First-principles data

Within MS-PBEl, CaB2Se4 (space group Cccm) is found to have a V/N of 21.9 Å3/atom.

Within DFT (r2SCAN), monoclinic AlCu$_6$ (space group C2/m) (cell parameters taken from CoCu$_6$) is found to have an electronic density of states near the Fermi level (within about 0.2 eV) of 0.270 states/eV per atom.

Fe2CoPt2Ni3 (space group Pmmm) (at 8 GPa) was studied in SevenNet-0 (machine-learned potential), where its V/N equals 11.8 Å3/atom.

rhombohedral Ag$_2$Al$_7$Y$_3$ (space group R$\bar{3}$m) was studied in DFT (PBEsol), where its formation energy from the elements equals -0.49 eV atom⁻¹.

Within PET-OMat-S (machine-learned potential), ZrVCu2Si4 (space group P4mm) is found to have a formation energy from the elements of -0.39 eV atom⁻¹.

Within HSE06@PBE, monoclinic Cd$_4$O$_8$SiSn (space group P2/m) (3 GPa) is found to have a calculated lowest direct bandgap of 2.360 eV.

orthorhombic C$_4$Ge$_5$Si (space group Imm2) (9 GPa) was studied in vdW-DF3-opt2, where its calculated E$_{gap}$ equals 0.00 eV.

Within PET-OMat-S+D3(BJ) (machine-learned potential), monoclinic Cd$_4$Hg$_2$S$_2$SeTe$_3$ (space group Cm) (remark: without LO-TO splitting) is found to have a highest phonon wavenumber at q = 0 (without LO–TO splitting) of 263 cm^-1.

cubic O$_4$SnW (space group P2$_1$3) was studied in DFT (PBEsol), where its CBM effective mass equals 3.59 m_0.

tetragonal CdO$_4$Sn$_3$ (space group P4mm) was studied in r²SCAN+rVV10, where its calculated density equals 6.595 g cm⁻³, its mean nearest-neighbour (NN) spacing equals 2.194 angstrom, its length of lattice vector a equals 3.818 angstrom, its unit cell dimension c equals 18.40 angstrom and its average Cd-site bond length (4 nearest neighbors) equals 2.225 angstrom.

Within DFT (PBEsol), rhombohedral Bi$_2$K$_2$Rb$_2$Zn (space group R$\bar{3}$m) (cell parameters taken from Cs$_2$K$_2$ZnBi$_2$) is found to have a mean nearest-neighbour (NN) spacing of 3.193 angstrom and an average Rb-site bond length (6 nearest neighbors) of 3.863 angstrom.

rhombohedral Cd$_4$PbS$_5$ (space group R3m) was studied in TPSS (remark: doubtful), where its hole effective mass (harmonic mean over directions) equals 1.160 m_0.

Ir3Fe (space group Cmcm) was studied in DFT (r2SCAN), where its electronic density of states near the Fermi level (within about 0.4 eV) equals 0.846 states/eV per atom and its largest local magnetic moment (spin contribution) equals 3.054 μB.

rhombohedral CsBrF$_6$ (cesium hexafluorobromate) (space group R$\bar{3}$m) was studied in hybrid DFT (HSE06), where its calculated density equals 3.407 g cm⁻³, its mean nearest-neighbour (NN) spacing equals 2.048 angstrom, its length of lattice vector a equals 5.863 angstrom, its unit cell dimension c equals 16.05 angstrom and its average Br-site bond length (6 nearest neighbors) equals 1.863 angstrom.

Within DFT (LDA), HgB2GeO6 (space group No. 148) (remark: doubtful: it includes the strain energy of another functional's geometry) is found to have a formation energy from the elements of -2.05 eV atom⁻¹.

tetragonal Au$_3$Hf$_5$ (space group P4/mmm) was studied in DFT (PBEsol), where its formation energy from the elements equals -0.45 eV atom⁻¹.

Within rev-vdW-DF2, WSe2 (space group P-6m2) is found to have a hole effective mass (harmonic mean over directions) of 1.001 m_0. When WSe2 (2H (Bernal-stacked) bilayer, P63/mmc) is measured, the hole mass is 0.38 m_e (few layers, 2 layers, scanning SET compressibility).

tetragonal GeLi$_2$Se$_4$Sn (space group I$\bar{4}$2m) was studied in DFT (PBEsol) (remark: doubtful), where its CBM effective mass equals 0.29 m_0.

Within rev-vdW-DF2, RbMnBi (space group P4/nmm) is found to have a length of lattice vector a of 4.729 angstrom, a unit cell dimension c of 8.625 angstrom, a calculated density of 6.015 g cm⁻³ and a mean nearest-neighbour (NN) spacing of 3.106 angstrom. In experiments on RbMnBi (P4/nmm), a = 4.785 Å (powder, 4.2 K, neutron diffraction).

rhombohedral CoO$_3$Pd (space group R3) (R3 ordering, 62% unlike pairs) was studied in DFT (r2SCAN), where its V/N equals 9.9 Å3/atom.

Within SevenNet-l3i5 (machine-learned potential), hexagonal Cd$_2$RuZr$_6$ (space group P$\bar{6}$2m) is found to have a formation energy from the elements of -0.19 eV atom⁻¹.

Nb3Si2 (space group P4/mbm) was studied in optB88-vdW, where its V/N equals 16.2 Å3/atom.

cubic Cd$_6$O$_8$Zr (space group Fm$\bar{3}$m) (2 GPa) was studied in evGW0@PBEsol, where its calculated lowest direct bandgap equals 1.115 eV.

monoclinic P$_4$S$_3$Se$_2$ (space group C2/c) was studied in r²SCAN+D3(BJ), where its hole effective mass (harmonic mean over directions) equals 0.748 m_0 and its median optical transition energy equals 4.345 eV.

Within SOGGA, tetragonal CdMgO$_2$ (space group P4/nmm) is found to have a lowest zone-center optical phonon frequency (negative if imaginary) of 80.44 cm^-1.

Within hybrid DFT (HSE06), C15 HfFe2 (space group Fd-3m) is found to have a V/N of 15.2 Å3/atom.

hexagonal CrSn$_2$ (space group P6$_2$22) ((0001)-plane biaxial strain: +1.5%, cell clamped out of plane) was studied in optB88-vdW, where its electronic density of states near the Fermi level (within about 0.2 eV) equals 0.725 states/eV per atom, its spin polarisation near the Fermi level equals 6.22 % and its largest local magnetic moment (spin contribution) equals 2.741 μB.

Within DFT (PBEsol), orthorhombic Ba$_2$HfSSeTe$_2$ (space group Immm) (-0.8% biaxial strain parallel to (010)) is found to have a strain energy per atom of 1.658 meV/atom and an average in-plane normal stress (+ tensile, − compressive) of -0.934 GPa.

Within AM05, cubic AuCu (space group Pm$\bar{3}$m) (-1.2% biaxial strain parallel to (001)) is found to have a calculated E$_{gap}$ of 0.00 eV.

orthorhombic Co$_6$TaTi (space group Pmm2) (-1% biaxial strain parallel to (001)) was studied in PBEsol+DMFT, where its calculated E$_{gap}$ equals 0.00 eV.

Gd2S3-type yttrium oxide (10 GPa) was studied in CHGNet 0.3.0 (machine-learned potential), where its V/N equals 12.3 Å3/atom. In the lab, Y2O3 (Ia-3) at ambient pressure shows a volume of 14.81 Å³/atom (diffraction).

Within DFT (r2SCAN), monoclinic Cd$_2$Pb$_8$SSe$_3$Te$_6$ (space group Pm) (remark: doubtful: the cells may differ in a second way, such as a distortion that only some of them made, so their differences needn't come from the stated change) is found to have an average Pb-site bond length (4 nearest neighbors) of 3.141 angstrom.